Simulation summary

PtCd (space group P4/mmm), (001) top surface, current in that plane and perpendicular to [100], single crystal with fully diffuse surfaces; r²SCAN + a Boltzmann size-effect model (remark: not checked against measurements; its bulk resistivity comes from a calculation that missed its lab check); thin-film resistivity at 295 K (5 nm thick) 21.0 μΩ cm; thin-film resistivity at 295 K (10 nm thick) 13.4 μΩ cm; thin-film resistivity at 295 K (20 nm thick) 9.01 μΩ cm
bare Si0.5Ge0.5(100) slab with surface dimers buckled in a p(2 × 2) pattern, O atom (bonded to H and C, and to Si of the surface) of intact adsorbed MeOH, surface concentration Γ = 0.82 nm⁻²; r²SCAN on r²SCAN+rVV10 geometries (remark: one random arrangement of the alloy); Bader charge of O (ground state) -1.32 e
CaGe2Ni (space group #63), axis convention c < a < b; r2SCAN; lattice constant a 4.213 Å; lattice constant b 17.067 Å; lattice constant c 4.053 Å; vs lab value: a = 4.221, b = 17.375, c = 4.051 Å (single crystal, single-crystal X-ray diffraction, on the paper's own axes)
reaction Mo(NH2)* → Mo* + NH2* on Mo/N-terminated β-Mo2N(001); harmonic transition-state theory on RPBE//rev-vdW-DF2; log10 of the forward rate constant in s⁻¹ (200 °C) 4.4; log10 of the forward rate constant in s⁻¹ (300 °C) 5.9; log10 of the forward rate constant in s⁻¹ (400 °C) 6.9; log10 of the backward rate constant in s⁻¹ (300 °C, per site at unit coverages) 9.5
RuO(OH) adsorbed on Ru(10-15); optB88-vdW//rev-vdW-DF2 (remark: the same calculation in rev-vdW-DF2 missed its lab check); formation energy (against Ru(s), H2O(g) and H2(g)) -1.00 eV
amorphous SiBCN with 8% H (modelled as Si28B24N54C8H10), one CH4 molecule, at one cell's lowest site, centred 2.61 Å from the nearest atom of the undisturbed glass, closest contact H to H 2.04 Å, at rest; r²SCAN+rVV10 (remark: the glass is a bond-switching model; bonds of the glass change; for the intact gas, which may also react with the glass; counted from a lower form of the glass); harmonic wavenumber of the guest with the glass held still (highest mode) 3190 cm-1; harmonic wavenumber of the guest with the glass held still (2nd highest mode) 3150 cm-1; harmonic wavenumber of the guest with the glass held still (3rd highest mode) 3130 cm-1; harmonic wavenumber of the guest with the glass held still (4th highest mode) 3020 cm-1; harmonic wavenumber of the guest with the glass held still (5th highest mode) 1550 cm-1; harmonic wavenumber of the guest with the glass held still (6th highest mode) 1530 cm-1
amorphous multicomponent oxide with In, Ga and Zn cations in a mole ratio of 1:2:1, O atom (bonded to 2 Ga and 2 Zn; to 2 Ga and 1 Zn without the defect; 3.64 Å from the defect) at an O vacancy holding one H (charge -1; as H on metal; the missing O was bonded to 1 In, 1 Ga and 1 Zn; nearest metals In at 2.0 Å, Zn at 2.1 Å, Ga at 2.6 Å, Ga at 3.2 Å and Zn at 3.5 Å); r2SCAN (remark: not checked against measurements; a learned potential made the glass; metals trap two of the electrons, and in HSE06 such forms are almost never as stable as charge +1; includes a lasting rearrangement of the glass; without the cell's charged background, about 0.2 eV higher per unit of positive charge; with the core hole its sign may differ); initial-state O 1s binding-energy shift (relative to its element's mean in the defect-free film) 0.35 eV; initial-state O 1s binding-energy shift (relative to the same atom without the defect) 0.27 eV
the gas-phase reaction TaCl5 → TaCl4 + Cl; a collision-limit estimate on PBE0-D3(BJ) (remark: not checked against measurements); log10 of an upper bound on the high-pressure rate constant in s⁻¹ (200 °C) -21.3; log10 of an upper bound on the high-pressure rate constant in s⁻¹ (300 °C) -14.5; log10 of an upper bound on the high-pressure rate constant in s⁻¹ (400 °C) -9.8
net reaction Mo(CO)6(g) + 3O2(g) = Mo(s) + 6CO2(g); r²SCAN+rVV10//rev-vdW-DF2 (remark: this method missed its lab check, putting depositions too far uphill); electronic reaction energy -14.12 eV; reaction free energy with each gas at 1 bar (200 °C) -14.79 eV; reaction free energy with each gas at 1 bar (300 °C) -14.96 eV; reaction free energy with each gas at 1 bar (400 °C) -15.12 eV
tetragonal H2Ti; PBEsol; lattice constant a 3.169 Å; lattice constant c 4.160 Å; vs lab value: a = 3.193, c = 4.267 Å (diffraction)
LaRuSi (space group P4/nmm); r2SCAN; lattice constant a 4.247 Å; lattice constant c 7.196 Å; vs lab value: a = 4.211, c = 7.078 Å (diffraction)
unimolecular decomposition HfCl(NH2)3⁻ → Cl⁻ + Hf(NH2)3 in vacuum; ωB97M-V//ωB97X-D3(BJ) (remark: not checked against measurements; the ion is at best metastable; a dipole-bound anion wouldn't show in this basis); dissociation energy at 0 K 1.60 eV
pristine Cu(111), reaction Ru(EtCp)2 → C14H17Ru* + H* (by C-H scission; Ru(EtCp)2 = bis(ethylcyclopentadienyl)ruthenium) at a full inhibitor layer of methanesulfonic acid (bound by MeSO3H → CH3SO3* + ½ H2; 5.4 per nm²), less one molecule per cell,, 10 Pa gas pressure, 1.48 nm² cell; transition-state theory on rev-vdW-DF2//r²SCAN+rVV10 (remark: not checked against measurements; the inhibitors move aside, over an unknown barrier; the reference layer relaxed to a lower form; with estimated vibrations); Arrhenius activation energy of the reaction from the adsorbed state (250 °C) 1.68 eV; log10 of the rate constant of the reaction from the adsorbed state in s⁻¹ (250 °C) -2.3; log10 of the reverse rate constant in s⁻¹ (250 °C) 8.5; log10 of the reaction probability per collision (250 °C) -14.7
OH adsorbed on chlorinated rutile TiO2(110), with 2.6 terminal Cl and 2.6 bridging Cl per nm², coverage 0.87 per nm², intact; rev-vdW-DF2//r²SCAN+rVV10 (remark: not checked against measurements; depends on the slab's thickness; a bond of the surface opens); adsorption energy (negative if bound) -2.53 eV
bond scission of adsorbed CH3OH that gives CH3O* and H* on cobalt (0001); harmonic transition-state theory on RPBE//rev-vdW-DF2; log10 of the forward rate constant in s⁻¹ (200 °C) 4.6; log10 of the forward rate constant in s⁻¹ (300 °C) 6.1; log10 of the forward rate constant in s⁻¹ (400 °C) 7.1; log10 of the backward rate constant in s⁻¹ (300 °C, per site at unit coverages) 1.6; log10 of the reaction probability per collision from the gas (300 °C) -10.3
amorphous In2O3, O atom (bonded to 4 In at 2.10 to 2.27 Å), defect-free, quenched sample 3; LAK on r²SCAN geometries (remark: such values missed their lab check; a learned potential made the glass); quadrupole coupling C_Q of ¹⁷O 2.09 MHz
an In dangling bond (backed by two P and one O) near the interface of Al2O3 on In-terminated InP(001), 0.4 Å into the InP from interface 2, the lower cation-terminated (001) face of InP against Al2O3, total charge 0, reaction: among the atoms of In• + HF, a step that breaks In-O, In-O, Al-O and O-H and forms In-O, In-O, In-O and O-H; HSE06 (remark: one path at one site in one model; a more direct path may be much lower; not checked against measurements); energy of the transition state relative to the neutral dangling bond alone and HF in the gas 0.60 eV
MgO(111) pre-hydroxylated to 13.1 bridging OH per nm², with 2.2 HF per nm² subsequently adsorbed, removal of one surface atom as H2O(g), A = 0.92 nm² per surface cell; rev-vdW-DF2//r²SCAN+rVV10 (remark: not checked against measurements; a rebuilt layer, which a real surface needn't reach; an upper bound); removal energy (at the easiest site found, with any ligands taken from the surface) 0.58 eV
perovskite-structured GdScO3, 0% biaxial strain in the (001) film plane, Pnma symmetry, pseudocubic axes a ≤ b, one domain, cell shape and volume fixed, 0 K; PBEsol (remark: not checked against measurements; functionals give different space groups); lowest principal static permittivity 22.4; middle principal static permittivity 26.1; highest principal static permittivity 28.5
the reaction Al(CH2CHCH2)(C2H5)* → Al(C2H5)* + CH2CHCH2* on Al/Rh-terminated RhAl(110); optB88-vdW//rev-vdW-DF2 (remark: the same calculation in rev-vdW-DF2 missed its lab check; a bond is so stretched that an adsorbate may be little more than its pieces); activation barrier from the adsorbed reactant 0.19 eV
Pca21 La:ZrO2 (6.25% La on the cation sublattice, 1.56% compensating V_O on the O sublattice, dopants filling adjacent (001) cation planes in sequence), unclamped Zr30La2O63 supercell, homogeneous polarization inversion that interconverts the polar and nonpolar layers; r²SCAN+rVV10 (remark: this method missed its lab check; real films switch at far lower fields); intrinsic coercive field from the path's steepest slope (forward) 8.4 MV/cm; intrinsic coercive field from the path's steepest slope (backward) 7.8 MV/cm
the gas-phase protolysis MoOCl4 + HI → MoOCl3I + HCl; transition-state theory with Eckart tunneling on r²SCAN-D4//ωB97X-D3(BJ) (remark: the same calculation in ωB97M-V missed its lab check on rates); log10 of the rate constant in cm³ molecule⁻¹ s⁻¹ (100 °C, high-pressure limit) -19.9; log10 of the rate constant in cm³ molecule⁻¹ s⁻¹ (200 °C, high-pressure limit) -18.5; log10 of the rate constant in cm³ molecule⁻¹ s⁻¹ (300 °C, high-pressure limit) -17.5; log10 of the rate constant in cm³ molecule⁻¹ s⁻¹ (400 °C, high-pressure limit) -16.8
amorphous HfO2 with 6.7 OH per 100 Å² of surface, reaction HfCp2Me2 → Hf(C5H5)2Me* + Me* (HfCp2Me2 = bis(cyclopentadienyl)dimethylhafnium), slab cell with a surface area of 1.19 nm²; HSE06-D3(BJ)//r²SCAN+rVV10 (remark: not checked against measurements; one patch of a glass that a learned potential made); reaction energy (from the separated reactants to the adsorbed products) -1.24 eV
wurtzite-structure AlN containing 8.33 at.% zinc and 8.33 at.% silicon relative to total cations, fully relaxed, single Al40Zn4Si4N48 SQS; r²SCAN+rVV10; mean Born effective charge of N (perpendicular to c) -2.53 e; mean Born effective charge of N (along c) -2.69 e
additional Ru atom in porous low-k organosilicate (SiCOH) containing two CH3 groups for every three Si, cell average, taking the minimum-energy configuration from each cell; HSE06 on r²SCAN geometries (remark: not checked against measurements; the glass is a bond-switching model); transition level above valence band (+2/+1) 1.60 eV; transition level above valence band (+1/0) 3.48 eV; transition level above valence band (0/-1) 5.49 eV
SnO2 (P42/mnm) with Bi on 6.25% of the Sn sites (1.7×10²¹ cm⁻³), periodic array of neutral dopants, at the undoped r2SCAN lattice, no spin-orbit coupling; LAK on r²SCAN geometries (remark: not checked against measurements; its carriers are neither clearly free nor bound); shift of the valence band edge on doping (aligned at the host's cores) -0.027 eV; spectral weight kept by the valence band edge 99 %; share of the valence band edge on Bi 0.0 %; spin splitting of the valence band edge (minority minus majority) 0.033 eV
Al2O3 (amorphous), reaction Al-O + H2 → Al-H + H-O of one molecule with one Al-O bond, representative scissile bond of 1.78 Å, attacked Al center 5-fold coordinated by O, departing O 3-fold by Al, angled 129° and 136° from that bond; transition-state theory on r²SCAN+rVV10 (remark: not checked against measurements; a learned potential made the glass; other bonds change too; rough, as the saddle's unstable mode wasn't resolved; the attacked bond doesn't fully break; a higher saddle may lie on the way; no tunnelling or back reaction); log10 of the prefactor in s⁻¹ (including the zero-point term, 25 °C) 11.0; log10 of the prefactor in s⁻¹ (including the zero-point term, 400 °C) 11.6; log10 of the prefactor in s⁻¹ (including the zero-point term, 900 °C) 11.6
amorphous Si40O40N18C10H14 cell representing SiOCN with 11 at.% H, one H2 molecule, lowest-energy interstitial site of one cell, centre 2.33 Å from the nearest pristine host atom, shortest nonbonded contact H···H 2.34 Å; PBE0-D3(BJ) on r²SCAN+rVV10 geometries (remark: not checked against measurements; the glass is a bond-switching model); solution energy (from the free gas, negative if bound) -0.16 eV
wurtzite OZn (space group #186), N_O–V_Zn, charge -2, spin 1/2, about Cs symmetry, nucleus: N with 3 Zn at 1.90 to 1.91 Å, part of the defect and with the most spin; PBEsol on HSE06 geometries; isotropic ¹⁴N hyperfine coupling a 28.0 MHz; axial ¹⁴N hyperfine coupling b (A∥ = a + 2b) 35.6 MHz; quadrupole coupling eQVzz/h of ¹⁴N 4.32 MHz; net spin on the atom (in its Voronoi cell) 0.820 electrons
the gas-phase dissociation AlCl2(OEt)⁻ → AlCl(OEt)⁻ + Cl; ωB97M-V//ωB97X-D3(BJ) (remark: not checked against measurements); dissociation energy at 0 K 3.85 eV
methylated amorphous SiO2 (a model of SiOCH), with 2.8 Si-CH3 and 1.4 OH per nm², carrying the product of O-H* + RuCpEt(CO)2 → O-RuEt(CO)2* + CpH, reaction RuEt(CO)2* + H2 → RuH(CO)2* + C2H6, slab cell with a surface area of 1.45 nm²; ωB97M-V//r²SCAN+rVV10 (remark: not checked against measurements; one patch of a glass that a learned potential made; the slab may have a lower form); transition-state energy (relative to the separated reactants) -0.23 eV; reaction energy (from the separated reactants to the adsorbed products) -1.20 eV; reaction energy (from the separated reactants to the separated products) -0.80 eV; desorption energy of the gaseous product 0.39 eV
interstitial nitrogen in an amorphous HfO2 stack between TiN(001) electrodes, 2.2 Å from the outermost atomic plane of the electrode at interface 1, 8.6×10¹³ cm⁻²; HSE06 (remark: one site in one model; the defect moves or rebonds away from this site; includes a wider rearrangement of the stack; only its sign was checked against measurements); shift of the electron barrier (positive if the effective work function rises) 0.69 eV